DFT results

| crystal | space group | system | theory | remark | computed bandgap energy [eV] | lab value |
|---|---|---|---|---|---|---|
| LiBaYICl5 | P1 | on the lattice of LiBaBiICl5 | hybrid DFT (HSE06) | - | 5.20 | - |
| Ni2Cu7Sn3 | Imm2 | - | hybrid DFT (HSE06) | - | 0.00 | - |
| monoclinic Co$_{2}$NiCu | P2$_{1}$/m | +3% uniaxial deformation along [100] | DFT (r2SCAN) | - | 0.00 | - |
| rhombohedral Ca$_{4}$Ni$_{4}$Si$_{3}$Ge | R3 | (0001) in-plane biaxial strain of +3% | DFT-LDA | - | 0.00 | - |
| Sr2Ag2CuO2Se2 | I4/mmm | - | PBEsol+DMFT | - | 0.00 | - |
| monoclinic Li$_{4}$Sr$_{4}$As$_{3}$P | Pm | - | DFT (PBEsol) | - | 1.00 | - |
| Nb3Co2Al3 | P-62m | - | hybrid DFT (HSE06) | - | 0.00 | - |
| NbNiSi3 | Cmmm | -1.6% uniaxial strain along [001] | hybrid DFT (HSE06) | - | 0.00 | - |
| monoclinic Rb$_{2}$TeBr$_{2}$Cl$_{2}$I$_{2}$ | C2/m | -1.5% uniaxial deformation along [010] | MN12-SX | - | 2.42 | - |
| orthorhombic CuBiO$_{2}$ | Pma2 | pressurized to 10 GPa | B3PW91 | doubtful | 1.22 | - |
| monoclinic Pt$_{3}$Se$_{4}$ | C2/m | - | HSE12s | - | 0.00 | - |
| tetragonal Ag$_{2}$FeCuP$_{2}$O$_{8}$ | P-4 | uniaxial [001] strain of +3%, laterally clamped | hybrid DFT (HSE06) | doubtful: it relaxed to a cell whose proportions differ from the given one's by over 8% | 1.41 | - |
| monoclinic Y$_{3}$Mg$_{4}$Al$_{2}$ | C2/m | at the lattice parameters of Y$_{3}$In$_{4}$Al$_{2}$ | hybrid DFT (HSE06) | - | 0.00 | - |
| monoclinic CuBS$_{2}$ | P2$_{1}$ | +0.75% uniaxial deformation along [001] | DD-RSH-CAM | - | 2.56 | CuBS2 (I-42d): optical gap = 3.61 eV (at an unstated temperature, by diffuse reflectance, on a powder) |
| NiAgPd2In2 | P3m1 | on the lattice of NiAgCu2In2 | HSEsol | - | 0.00 | - |
| rhombohedral Au$_{6}$Ga | R-3 | - | DFT (r2SCAN) | - | 0.00 | - |
| tetradymite-type Bi2Te2Se | R-3m | - | rVV10 | doubtful: the gap is so narrow that the bands may be crossed or inverted | 0.07 | band gap = 0.3 eV |
| TaMoW6 | Cmmm | - | LDA (VWN) | - | 0.00 | - |
| Cs2UO2Cl4 | C2/m | - | M05 | - | 5.01 | - |
| trigonal PtCu$_{5}$In$_{4}$ | P3m1 | - | DFT (r2SCAN) | - | 0.00 | - |
| monoclinic PtTaNbTe$_{6}$ | Cm | (001) in-plane biaxial strain of +1.5% | HSE12s | - | 0.00 | - |
| triclinic C$_{6}$Al$_{2}$Cl$_{10}$N$_{2}$S$_{4}$ | P-1 | - | HSE06+D3 | - | 1.51 | - |
| AlIn5P6 | P31m | - | hybrid DFT (HSE06) | - | 1.85 | - |
| Pb2FeTaO6 | Pmm2 | +2% uniaxial strain along [001] | hybrid DFT (HSE06) | not the ground state | 2.35 | - |